[LDA] MnGe in #191, ISPIN = 1: near-Fermi-level density of states (DOS, window half-width ≈ 0.4 eV) = 1.427 states/eV per atom, energy relative to the FM-initialized state = 201.5 meV per Mn atom
[PBEsol] AlNiO3 in R3c: formation energy from the elements = -1.98 eV atom⁻¹
[MACE-MPA-0 (machine-learned potential)] Pt5Cu3 in Cmmm: mean atomic volume = 14.3 Å³/atom
[HSE06+D3] ZrSe2O6 in P-3m1, +1.5% biaxial strain in the (0001) plane (remark: doubtful: it relaxed to a cell whose proportions differ from the given one's by over 8%): theoretical E_g = 5.47 eV
[r2SCAN+D3(BJ)] SeO₂ in #26, +2% biaxial strain in (010), no Poisson relaxation: average electron effective mass = 0.97 m_e
[AM05] Sr₂AgBi in #123, initial space group P4/mmm, form 1: near-Fermi-level density of states (DOS, window half-width ≈ 0.2 eV) = 0.502 states/eV per atom, Fermi velocity averaged over the Fermi surface = 6.706 10⁵ m/s
[r2SCAN] Pt₂PdCo₃ in #156: ρ = 14.00 g/cm³, average nearest-neighbor distance ⟨d_NN⟩ = 2.552 Å, cell length a = 2.678 Å, unit-cell parameter c = 12.86 Å, average distance from the Co site to its 12 nearest neighbors = 2.619 Å
[CAM-B3LYP] C₂H₆Cd in #14: theoretical E_g = 7.76 eV
[PBEsol] RuCoSi in #129: near-Fermi-level density of states (DOS, window half-width ≈ 0.2 eV) = 1.264 states/eV per atom, electron spin polarization in an energy window around E_F = -2.50 %, modulus of rigidity (Hill average) = 99.34 GPa, VRH-averaged elastic modulus E = 263.4 GPa, elastic modulus C11 = 326.5 GPa, elastic modulus C12 = 222.5 GPa
[rev-vdW-DF2] RuO₄ in #15, +1.5% strain along [100], no Poisson relaxation: onset of the high-absorption region (α ≥ 10/μm) = 2.563 eV, reflectance (589 nm) = 25.71 %, refractive index at 589 nm = 3.058, imaginary part of the refractive index at 589 nm = 0.000, refractive index at 193 nm = 1.772, imaginary part of the refractive index at 193 nm = 0.760
[PBEsol+D3(BJ)] 2H-CuAlO₂ in #194, sheared by +4.5% between the [11̄00] and [0001] axes: strain energy = 2.108 meV per atom, shearing stress (τ) = 1.530 GPa
[HSE06] tetragonal perovskite KMnF₃ in #140, -1.5% [001] uniaxial strain (remark: not the ground state): maximum site-projected spin moment = 4.650 μB; vs experimental value: unstrained KMnF3 (Pnma): ordered moment = 4.8 μB (for Mn, 10 K, neutron powder diffraction)
[PBEsol] ordered In₀.₂Al₀.₈P₀.₈As₀.₂ in #44 (remark: doubtful): average electron effective mass = 0.37 m_e
[r2SCAN50] Ba₂GeSe₂S₂ in #11, in the Ba₂SiSe₂S₂ lattice: theoretical smallest direct gap = 5.314 eV
[HSE06] NbGeO4 in Cmmm: near-Fermi-level density of states (DOS, window half-width ≈ 0.2 eV) = 0.072 states/eV per atom
[MS-PBEl] TlAu₂BiCl₆ in #148 (remark: doubtful: it includes the strain energy of another functional's geometry): formation energy from the elements = -0.46 eV atom⁻¹